{"formula": "triclinic C10H14O4Pt", "sg": "P-1, #2", "case": "-0.8% biaxial strain in the (001) plane", "xc": "r2SCAN+rVV10", "energy relative to the unstrained cell [meV/atom]": 0.098, "mean in-plane stress, positive in tension [GPa]": -0.263}
{"formula": "orthorhombic CuNi2AuIn2", "sg": "Cmmm, #65", "case": "-1.5% uniaxial strain along [001]", "xc": "DFT-r2SCAN", "lattice constant a [Å]": 5.366, "lattice constant b [Å]": 8.771, "lattice constant c [Å]": 4.316, "density [g/cm³]": 9.933, "mean distance to the nearest neighbour [Å]": 2.582, "shortest distance from Au to its first shell of neighbours [Å]": 2.570}
{"formula": "rhombohedral Ni2AgIn4", "sg": "R-3m, #166", "xc": "DFT-HSE06", "formation energy [eV/atom]": -0.09}
{"formula": "orthorhombic PtPd3Ni2Si3", "sg": "Amm2, #38", "case": "+1.5% biaxial strain in the (001) plane", "xc": "WC", "density of states within about 0.2 eV of the Fermi level [states/eV per atom]": 0.253}
{"formula": "tetragonal HfIrSb", "sg": "P4/nmm, #129", "xc": "DFT (LDA)", "remark": "doubtful: it includes the strain energy of another functional's geometry", "energy relative to the F-43m order [meV/atom]": 333.1}
{"formula": "trigonal NiSb4Te7", "sg": "P-3m1, #164", "case": "at 8 GPa", "xc": "optPBE-vdW", "remark": "doubtful: the average over energy may be far from the value at the Fermi level itself, and can even change the other way", "density of states within about 0.4 eV of the Fermi level [states/eV per atom]": 0.461}
{"formula": "monoclinic Y4SnSbS2", "sg": "P2/m, #10", "case": "-2.4% biaxial strain in the (010) plane", "xc": "DFT-PBEsol", "volume [Å³/atom]": 23.8}
{"formula": "tetragonal ScTa2Ga4", "sg": "I4/mmm, #139", "xc": "DFT-PBEsol", "calculated band gap [eV]": 0.00}
{"formula": "monoclinic BeSn2ZnTe4", "sg": "C2/m, #12", "case": "-2% biaxial strain in the (001) plane", "xc": "DFT-PBEsol", "volume [Å³/atom]": 24.9}
{"formula": "RbIn2TiCl6", "sg": "R3", "xc": "DFT-PBEsol", "density [g/cm³]": 3.140, "mean distance to the nearest neighbour [Å]": 2.613, "lattice constant a [Å]": 7.492, "lattice constant c [Å]": 18.79, "mean distance from the Rb site to its 6 nearest neighbours [Å]": 3.201}
{"formula": "HfZr3Se12", "sg": "Cm", "case": "-3% uniaxial strain along [010]", "xc": "r2SCAN+D3(BJ)", "volume [Å³/atom]": 23.5}
{"formula": "Pd2AgSb", "sg": "P4/mmm", "xc": "RPA@r2SCAN", "remark": "doubtful: it includes the strain energy of another functional's geometry", "formation energy [eV/atom]": -0.29}
{"formula": "cubic Ni7Ge", "sg": "Fm-3m, #225", "xc": "DFT-HSE06", "remark": "doubtful: it includes the strain energy of another functional's geometry", "formation energy [eV/atom]": -0.21}
{"formula": "orthorhombic Cs3H2F", "sg": "Cmcm, #63", "xc": "DFT-r2SCAN", "formation energy [eV/atom]": -1.13}
{"formula": "NaSO4", "sg": "P-1", "measured": "volume 12.66 Å³/atom (150 K, diffraction)", "xc": "DFT-r2SCAN", "volume [Å³/atom]": 12.6}
{"formula": "trigonal V5W4", "sg": "P-3m1, #164", "xc": "DFT-r2SCAN", "volume [Å³/atom]": 14.4}
{"formula": "rock-salt InTe", "case": "+2% uniaxial strain along [110]", "xc": "DFT-r2SCAN", "density of states within about 0.2 eV of the Fermi level [states/eV per atom]": 0.478, "mean Fermi velocity [10⁵ m/s]": 9.403, "energy relative to the unstrained cell [meV/atom]": 1.535, "uniaxial stress, positive in tension [GPa]": 0.756}
{"formula": "tetragonal MnFePt4Ga2", "sg": "P4/mmm, #123", "xc": "DFT-r2SCAN", "density of states within about 0.2 eV of the Fermi level [states/eV per atom]": 0.409, "spin polarisation near the Fermi level [%]": -50.79, "largest spin moment on one atom [μB]": 4.036, "orbital moment of the most magnetic element [μB]": 0.041}
{"formula": "trigonal Ga2Al4P3As3", "sg": "P3m1, #156", "xc": "DFT-r2SCAN", "remark": "without LO-TO splitting", "highest zone-center phonon [cm-1]": 462}
{"formula": "triclinic NaAgI6", "sg": "P-1, #2", "case": "-0.75% biaxial strain in the (001) plane", "xc": "DFT-r2SCAN", "hole mass (harmonic mean over directions) [m_e]": 0.929, "energy relative to the unstrained cell [meV/atom]": 0.217, "mean in-plane stress, positive in tension [GPa]": -0.103}
{"formula": "rhombohedral FeCoNi3", "sg": "R3m, #160", "xc": "DFT-r2SCAN", "formation energy [eV/atom]": -0.01}
{"formula": "monoclinic Al2TaC2", "sg": "C2/m, #12", "case": "C2/m order", "xc": "HSE12s", "remark": "doubtful: it includes the strain energy of another functional's geometry", "energy relative to the C2/c order [meV/atom]": 4.351}
{"formula": "tetragonal Hf6Zn4InPb", "sg": "I4/mmm, #139", "case": "+3% biaxial strain in the (001) plane", "xc": "SCAN+rVV10", "density of states within about 0.4 eV of the Fermi level [states/eV per atom]": 0.726}
{"formula": "hexagonal CaGa2", "sg": "P6/mmm, #191", "xc": "WC", "density of states within about 0.2 eV of the Fermi level [states/eV per atom]": 0.436, "mean Fermi velocity [10⁵ m/s]": 7.085}